First-principles data

According to MS2, a free-standing 2D crystal of ordered MoSe$_{0.5}$Te$_{1.5}$ has a calculated direct band gap of 1.148 eV.
According to GW (G₀W₀@PBE), HfSn$_3$O$_8$ (P$\bar{4}$m2, #115) has a calculated direct band gap of 2.603 eV.
According to GLLB-SC, ordered W$_{0.5}$Mo$_{0.5}$Te$_2$ (P$\bar{3}$m1, #164) has a calculated direct band gap of 1.203 eV.
At the GW (G₀W₀@PBEsol) level, K$_3$As (Fm$\bar{3}$m, #225) shows a calculated direct band gap of 1.350 eV.
According to HSE06@PBE, anti-Ruddlesden–Popper Ca$_4$As$_2$O (-1% strain applied along the [001] axis) has a calculated direct band gap of 2.373 eV.
According to HSE06@PBE, Na2TaNbO6 (C2/c) has a calculated direct band gap of 5.956 eV.
According to HSE, Sc$_3$BiO$_6$ (R3, #146) has a calculated direct band gap of 4.181 eV.
According to PBE+D3(BJ), GeSi3O8 (Fmm2) has a calculated direct band gap of 4.793 eV.
According to LDA, a free-standing 2D crystal of ZrSe$_3$ (in-plane ε$_{xx}$ = ε$_{yy}$ = +1.6%) has a calculated direct band gap of 0.610 eV.
At the HSE06@PBE level, defect chalcopyrite ZnGa2Te4 (I-4) shows a calculated direct band gap of 1.674 eV. In experiments on it, the band gap is 1.35 eV (defect chalcopyrite, 298 K, structure uncertain).
According to HSEsol, Al$_4$PN$_3$ (P$\bar{4}$3m, #215) (remark: doubtful: the step to a band edge, which was taken from another method's bands, may not hold here) has a calculated direct band gap of 0.592 eV.
At the r²SCAN level, BaSrTi2O6 (P4/mmm) (+1.5% shear strain between [110] and [001]) shows a calculated direct band gap of 2.463 eV. Experimentally, BaSrTi2O6 (alloy, Pm-3m) has a smallest direct gap of 3.96 eV (film, optical transmittance).